First-principles data

formula & space group & system & theory & volume per atom [Å3/atom] & experiment \\
\hline
Au2CuAl3 & P-3m1 & - & DFT (LDA) & 14.9 & - \\
Sr2OS & R-3m & - & HSEsol & 21.3 & - \\
AlInSSe2 & Cc & - & PET-OMat-S (machine-learned potential) & 27.5 & - \\
Mg3Ti2 & R-3m & - & TM & 19.6 & - \\
LaPtSi & I41md & (001)-plane biaxial strain: -1% & PET-OMat-S (machine-learned potential) & 22.2 & - \\
CdSbO2F & P21/m & (100)-plane biaxial strain: -0.5% & HSE06+D3(BJ) & 15.0 & - \\
MgSiO3 post-perovskite & - & uniaxial [010] strain of +2% & PET-OMat-S+D3(BJ) (machine-learned potential) & 8.3 & unstrained MgSiO3 (Pbca): volume = 10.41 Å³/atom (diffraction) \\
La2Zn2AsSbO2 & P4mm & +0.8% biaxial strain in the (001) plane & MACE-MPA-0 (machine-learned potential) & 20.4 & - \\
ordered In0.5Ga0.5P0.25Sb0.75 & P3m1 & uniaxial [0001] strain of -1.6% & r2SCAN+rVV10 & 29.1 & - \\
In2SbTe & P4/mmm & - & DFT (LDA) & 27.7 & - \\
KSrNb2O6 & P4/mmm & - & DFT-HSE06 & 12.8 & - \\
YCu2Sn & Fm-3m & - & DFT-PBEsol & 17.4 & - \\
InSnSb & F-43m & - & DFT-PBEsol & 31.0 & - \\
Fe5Si & C2/m & - & SevenNet-l3i5 (machine-learned potential) & 11.1 & - \\
Cd4Hg2S3Te2Se & Cm & - & vdW-DF3-opt1 & 28.9 & - \\
Sc3Ir2Tl & P4/mmm & - & SG4 & 18.5 & - \\
MnFe2Si & Fm-3m & - & DFT-r2SCAN & 10.7 & volume = 10.92 Å³/atom (diffraction) \\
B2 CoGa & - & - & HISS & 11.2 & volume = 11.92 Å³/atom (diffraction) \\
Ta4SnC2As & P-6m2 & - & DFT-PBEsol & 14.7 & - \\
WTe2 & R3m & - & DFT (LDA) & 24.2 & - \\
MoN & R3m & - & DFT-HSE06 & 9.8 & MoN (P63mc): volume = 10.01 Å³/atom (diffraction) \\
MnCo2Sn4 & R-3m & - & MACE-MPA-0 (machine-learned potential) & 18.2 & - \\
ordered Si0.5Sn0.5 & Imm2 & uniaxial [001] strain of -4.5% & MACE-MPA-0 (machine-learned potential) & 28.5 & - \\
Cd6S5Se & P3m1 & - & DFT-PBEsol & 25.2 & - \\